Q: What does r2SCAN give for tetragonal CoRh₂Zn [P4/mmm]?
A: The modulus of rigidity (G) is 90 GPa and the Young's modulus of elasticity is 236 GPa.

Task: estimate the r²SCAN+rVV10 result for Ti4V4Re2O25 [P-1].
Answer: modulus of rigidity (G) 15 GPa and Young's modulus of elasticity 38 GPa

Q: What does PBEsol give for hexagonal KTa₂W₂N₅ [P-6m2]?
A: The modulus of rigidity (G) is 166 GPa and the Young's modulus of elasticity is 412 GPa.

Task: estimate the r²SCAN+rVV10 result for orthorhombic Zn₂BeS₃ [Cmc2₁].
Answer: modulus of rigidity (G) 44 GPa and Young's modulus of elasticity 113 GPa

Q: What does r2SCAN give for rhombohedral NaLa₃CdO₆ [R-3c]?
A: The modulus of rigidity (G) is 46 GPa and the Young's modulus of elasticity is 121 GPa.

Task: estimate the r2SCAN result for orthorhombic KCuHfSe₃ [Pnma].
Answer: modulus of rigidity (G) 19 GPa and Young's modulus of elasticity 49 GPa

Q: What does r2SCAN give for cubic Cs₂RbLuH₆ [Fm-3m]?
A: The modulus of rigidity (G) is 11 GPa and the Young's modulus of elasticity is 28 GPa.

Task: estimate the r²SCAN+U result for tetragonal MgVO₂ [I4₁/amd].
Answer: modulus of rigidity (G) 118 GPa and Young's modulus of elasticity 290 GPa

Q: What does r²SCAN+rVV10 give for orthorhombic CuInSiS₄ [Cmcm]?
A: The modulus of rigidity (G) is 36 GPa and the Young's modulus of elasticity is 94 GPa.

Q: What does r²SCAN+rVV10 give for rhombohedral Li₂MgSn₂Se₄ [R3m]?
A: The modulus of rigidity (G) is 27 GPa and the Young's modulus of elasticity is 70 GPa.

Task: estimate the r2SCAN result for TaW2 [Cmcm].
Answer: modulus of rigidity (G) 110 GPa and Young's modulus of elasticity 293 GPa

Task: estimate the r2SCAN result for BaPt50 [I4/m].
Answer: modulus of rigidity (G) 48 GPa and Young's modulus of elasticity 135 GPa

Task: estimate the r2SCAN result for fcc Pa (without spin polarization).
Answer: modulus of rigidity (G) 33.9 GPa and Young's modulus of elasticity 91.3 GPa

Q: What does r²SCAN+U give for triclinic Cr₇IrTa₈O₃₂ [P-1]?
A: The modulus of rigidity (G) is 110 GPa and the Young's modulus of elasticity is 276 GPa.

Task: estimate the r2SCAN result for tetragonal SrCa₂AlO₄F [I4/mcm].
Answer: modulus of rigidity (G) 76 GPa and Young's modulus of elasticity 187 GPa

Experiment gives Sb2Te3 (R-3m) a shear modulus of 18 GPa (polycrystal, 300 K, resonant ultrasound) and a Young's modulus of 45 GPa (polycrystal, 300 K, resonant ultrasound).
Task: estimate the r²SCAN+D4 result for rhombohedral Sb₂Te₃ [R-3m].
Answer: modulus of rigidity (G) 19 GPa and Young's modulus of elasticity 46 GPa